Crystal & Symmetry & Case & Theory & Calculated E_g [eV] & observed \\
\hline
TiSnS4 & Imma & (110) surface, 10.0 Å film & LDA & 0.76 & - \\
PdNiSi2(110) surface & P2_1/m & 8.6 Å film & GGA-PBE & 0.00 & - \\
GaTeCl & Pnnm & - & PBE0@PBE & 3.59 & - \\
Al2NP(11-20) surface & R3m & 10.3 Å film & HSE06 & 1.57 & - \\
2H-tungsten(IV) telluride & P6_3/mmc & - & rSCAN & 0.89 & WTe2 (1T', 6-layer polytype): band gap 0.06 eV (quantum spin Hall monolayer on bilayer graphene/6H-SiC, scanning tunneling spectroscopy) \\
Pt3Se4Te2(010) surface & C2/m & 7.7 Å film & LDA & 0.00 & - \\
zirconium orthogermanate (ZrGeO4) & Cmmm & - & HSE06+D3(BJ) & 3.09 & - \\
MnFePdSi & F-43m & - & PW91 & 0.00 & - \\
Al4PAs3 & I-42m & - & GW (G0W0@PBE) & 2.01 & - \\
MgZnTe2 & R3m & - & PBEsol+D3 & 1.53 & - \\
Al5InN6 & P31m & (10-10) surface, 14.4 Å film & HSE06@PBE & 3.66 & - \\
Si2CGe & I-42d & - & r2SCAN+D3(BJ) & 0.73 & - \\
CdZn2S2Se(100) surface & Imm2 & 5.9 Å film & HSE06@PBE & 2.92 & - \\
Si4Ge3Sn & Cm & - & GFN1-xTB (tight binding) & 0.00 & - \\
In4AlGaP6 & P1 & - & GGA-PBEsol & 0.99 & - \\
Cd3Zn2S3Te2 & P1 & - & r2SCAN+D4 & 1.16 & - \\
CdZnSSe(11-20) surface & R3m & 12.0 Å film & r2SCAN+D3(BJ) & 1.92 & Cd0.5Zn0.5S0.5Se0.5 (wurtzite, P63mc): band gap 2.43 eV (film, 300 K, optical transmission) \\
hexagonal-diamond Ge & P63/mmc & (10-10) surface, 10.4 Å film, hydrogen-capped & HSE06 & 1.35 & - \\
VO2 & Pnma & - & GGA-PBEsol & 0.00 & VO2 (monoclinic M1, P21/c): band gap 0.6 eV \\
Hg4ZnTe5 & Imm2 & - & optB88-vdW & 0.00 & - \\
Mg3STe2(11-20) surface & P3m1 & 10.9 Å film & HSE06@PBE & 3.08 & - \\
Sn2Si3C4Ge(11-20) surface & R3m & 5.1 Å film & GGA-PBEsol & 0.00 & - \\
B3AlN4(11-20) surface & P3m1 & 5.4 Å film & GGA-PBEsol & 2.46 & - \\
BeGeAs2(11-20) surface & R3m & 5.7 Å film & revPBE & 0.00 & - \\